Calculated properties

CoPd2Pt4 in R3m, rhombohedral; r2SCAN meta-GGA; electronic DOS in a window of about ±0.2 eV centered on the Fermi energy 1.219 states/eV per atom; spin polarization near EF -24.07 %; maximum local spin moment 2.167 μ_B
BrF2Rb in R-3m, rhombohedral; vdW-DF-cx; hole effective mass mh* harmonically averaged over directions 3.008 m₀; elastic tensor component C11 21.72 GPa; elastic tensor component C12 14.22 GPa; elastic tensor component C13 14.90 GPa; elastic tensor component C33 23.07 GPa
Be4CsP3 in P4/mmm, tetragonal; MACE-MPA-0 (machine-learned potential); frequency of the lowest Γ-point optical mode (negative values denote imaginary frequencies) 72.87 cm-1
C16H11ClO in P1, triclinic; HSE06+D3; a-axis lattice constant 3.944 Å; cell parameter along the b axis 6.448 Å; c lattice constant 12.21 Å; density ρ 1.417 g/cc; average distance from each atom to its closest neighbor 1.167 Å; vs expt.: a = 3.865, b = 6.523, c = 12.17 Å (single crystal, 100 K, single-crystal X-ray diffraction, on the paper's own axes)
Co2Nb in P63/mmc, hexagonal, -1.5% biaxial strain in the (10-10) plane; r2SCAN meta-GGA (remark: doubtful); strain energy 3.905 meV per atom; mean in-plane stress σ∥ (positive = tensile) -3.428 GPa
AlMg2O4 in I4/mmm, tetragonal; r2SCAN meta-GGA; formation energy per atom -2.53 eV per atom
ClCoHO in P63mc, hexagonal, spins up-down-up-down; PBEsol+SOC; maximum local spin moment 2.541 μ_B; largest orbital moment magnitude on any atom 0.147 μ_B; ΔE with respect to the parallel-spin start -7.465 meV per Co atom
CoNiSi2Ti2 in R3m, rhombohedral; DFT-LDA (remark: doubtful: it includes the strain energy of another functional's geometry); formation energy per atom -0.44 eV per atom
AlFeMn2Ta2 in Cmcm, orthorhombic; DFT (PBEsol); mean atomic volume 13.3 Å³ per atom
Cr2Se8Zr in P-3m1, trigonal; rVV10; mean atomic volume 27.0 Å³ per atom
B20 CoSi, +1% uniaxial strain along [111]; MACE-MPA-0 (machine-learned potential); mean atomic volume 10.8 Å³ per atom
Hf2Mo3Nb in R-3m, rhombohedral; HSE06 hybrid DFT; electronic DOS in a window of about ±0.2 eV centered on the Fermi energy 0.451 states/eV per atom; GH 73.48 GPa; Young's modulus (Voigt–Reuss–Hill average) 196.3 GPa; elastic tensor component C11 309.5 GPa; elastic tensor component C12 157.1 GPa; elastic tensor component C13 138.0 GPa
AlAsHRb in P63mc, hexagonal; r2SCAN meta-GGA; calculated direct band gap 2.616 eV
Cl6CuInTi in P312, trigonal; r2SCAN meta-GGA; mean atomic volume 26.3 Å³ per atom
GaMnRh2 in I4/mmm, tetragonal; TASK; magnetization M 1.14 μB/atom
ZrMo2O8 in P-3m1, -1% uniaxial strain along [1-100]; vdW-DF-C09; calculated direct band gap 3.201 eV